crystal; symmetry; system; method; remark; result; measured
HfN4Nb2Ta; P-6m2; P-6m2 order with 40% unlike pairs; DFT (PBEsol); -; electronic DOS in a window of about ±0.4 eV centered on the Fermi energy 0.245 states/eV per atom; -
Bi2GaInO6; P-6m2; -; PET-OMat-S (machine-learned potential); -; V/N 14.8 A^3/atom; -
GePb2Se3; P-3m1; +2.4% shear strain between [0001] and [1-100]; DFT (PBEsol); -; "energy difference ΔE with respect to the unstrained lattice 2.457 meV per atom; shear stress 1.249 GPa"; -
Al2N5Sc3; Immm; -; MACE-MPA-0 (machine-learned potential); without LO-TO splitting; highest optical phonon frequency at Γ 668 cm⁻¹; -
AlGaInN5Sc2; Cm; +3% biaxial strain in the (001) plane, other dimensions held; DFT (PBE); -; "average distance from each atom to its closest neighbor 2.129 Å; shortest center-to-vertex distance in the Ga coordination polyhedron 2.026 Å; maximum first-shell Ga–neighbour separation r_max 2.188 Å"; -
HfZn; Pm-3m; -; DFT (r2SCAN); without LO-TO splitting; highest optical phonon frequency at Γ 167 cm⁻¹; -
B2 AlRh; Pm-3m; at 7.5 GPa; DFT (PBEsol); -; V/N 12.7 A^3/atom; -
Al2NP; R3m; -0.75% biaxial strain in the (0001) plane; DFT (PBE); -; "energy difference ΔE with respect to the unstrained lattice 1.248 meV per atom; mean in-plane stress σ∥ (positive = tensile) -1.622 GPa"; -
GaInO3 II; -; at 6 GPa; DFT (r2SCAN); -; me* 0.23 m_0; -
Sb2Te3; R-3m; -1.5% biaxial strain in the (0001) plane; CHGNet 0.3.0+D3(BJ) (machine-learned potential); -; "energy difference ΔE with respect to the unstrained lattice 0.947 meV per atom; mean in-plane stress σ∥ (positive = tensile) -0.356 GPa"; -
BaO6Ru2Sr; P4/mmm; +2% uniaxial strain along [110]; optB86b-vdW; -; "electronic DOS in a window of about ±0.2 eV centered on the Fermi energy 0.540 states/eV per atom; electron spin polarization in an energy window around EF 2.66 %; maximum site-projected spin moment 1.220 Bohr magnetons"; -
PtHg2; P4/mmm; -3% uniaxial strain along [110]; vdW-DF2; doubtful; average Fermi velocity 9.784 10⁵ m/s; -
GdNi9Si2; I41/amd; -; PBE+U; -; ΔHf -0.47 eV per atom; -
Si9Sn; I-4; -; PET-OMat-S (machine-learned potential); -; V/N 21.6 A^3/atom; -
C4Ge3Si7; R3m; at 1.5 GPa; rev-vdW-DF2; -; "unit-cell parameter a 3.035 Å; length of lattice vector c 74.51 Å; density ρ 3.876 g/cc; average distance from each atom to its closest neighbor 2.071 Å; shortest center-to-vertex distance in the C coordination polyhedron 1.857 Å; maximum first-shell C–neighbour separation r_max 1.917 Å"; -
beta-Sn; I41/amd; +1.5% biaxial strain in the (001) plane; TPSS; -; "electronic DOS in a window of about ±0.2 eV centered on the Fermi energy 0.491 states/eV per atom; average Fermi velocity 12.69 10⁵ m/s; energy difference ΔE with respect to the unstrained lattice 3.970 meV per atom; mean in-plane stress σ∥ (positive = tensile) 1.449 GPa"; -
cubic O3SrTi; Pm-3m; started as Pm-3m; LAK; -; V/N 12.2 A^3/atom; volume = 11.91 Å³/atom (diffraction)
Ga3P2Sb; P3m1; -; PET-OMAD-S+D3(BJ) (machine-learned potential); -; "single-crystal elastic constant C44 31.94 GPa; ν (Hill average) 0.283; empirically estimated Vickers hardness 5.404 GPa; polycrystalline longitudinal elastic wave velocity vl 4.890 km s⁻¹; transverse wave speed cT in a polycrystalline solid 2.688 km s⁻¹; elastic Debye temperature θD 318.6 K"; -
HfSSe; C2/m; -; PBE+D3(BJ); -; "unit-cell parameter a 13.42 Å; lattice constant b 3.660 Å; length of lattice vector c 6.329 Å; density ρ 6.960 g/cc; average distance from each atom to its closest neighbor 2.583 Å; β (conventional cell) 117.3 degrees"; -
anatase O2Ti; I41/amd; +2% biaxial strain in the (001) plane, other dimensions held; r2SCAN+D3(BJ); -; "lowest optical phonon frequency at Γ (imaginary shown as negative) 77.57 cm⁻¹; average electronic part of the relative permittivity 6.067; isotropically averaged refractive index n(λ → ∞) 2.463; extraordinary minus ordinary refractive index -0.061"; unstrained O2Ti (anatase, I41/amd): electronic permittivity = 6.25 (at 600 nm), refractive index = 2.45, size of the birefringence = 0.07 (single crystal, at 589 nm)
Ge11Sn5; P3m1; -; PET-OMat-S (machine-learned potential); -; V/N 27.8 A^3/atom; -
C2Hf3N2Zr3; Pm; -; PET-OMAD-S (machine-learned potential); -; V/N 14.4 A^3/atom; -
CdO8W2Zn; P2; -0.8% biaxial strain in the (100) plane; PBEsol+U; -; "energy difference ΔE with respect to the unstrained lattice 1.060 meV per atom; mean in-plane stress σ∥ (positive = tensile) -1.662 GPa"; -
Al5CoCu; Cm; +2.4% uniaxial strain along [010]; rev-vdW-DF2; -; electronic DOS in a window of about ±0.2 eV centered on the Fermi energy 0.379 states/eV per atom; -
BiIn2LaO6; P-3m1; -2.4% biaxial strain in the (0001) plane; PBE+D3; -; "harmonic average of the effective mass of holes over crystal directions 1.924 m_0; energy difference ΔE with respect to the unstrained lattice 11.27 meV per atom; mean in-plane stress σ∥ (positive = tensile) -4.866 GPa"; -
Ba2Eu3Si7; P-62m; -; PBE+U; -; maximum site-projected spin moment 6.720 Bohr magnetons; -
O2Zr; P42/nmc; +3% uniaxial strain along [110], other dimensions held; GLLB-SC; -; computed Eg (direct) 6.929 eV; O2Zr (tetragonal, P42/nmc): smallest direct gap = 5.87 eV (film, nanostructure, 5 nm layers in Al2O3 nanolaminate, Al2O3 absorption subtracted, optical transmission and reflection)
N4PbSi2; P21/m; -; PET-OMAD-S (machine-learned potential); -; V/N 13.0 A^3/atom; -
AlBGaN3; P3m1; at 4.5 GPa; PET-MAD-S 1.6 (machine-learned potential); -; V/N 9.1 A^3/atom; -
HfO8TiV2; Cmm2; +2.4% uniaxial strain along [100], other dimensions held; DFT (PBE); doubtful: the average over energy may be far from the value at the Fermi level itself, and can even change the other way; electron spin polarization in an energy window around EF 94.90 %; -
Mg4O8SiSn; F-43m; -; DFT (PBE); -; static dielectric constant ε0 10.0; -
N3Nb2Ru; I4/mmm; -; MACE-MPA-0 (machine-learned potential); doubtful: it relaxed to a cell whose proportions differ from the given one's by over 8%; V/N 10.7 A^3/atom; -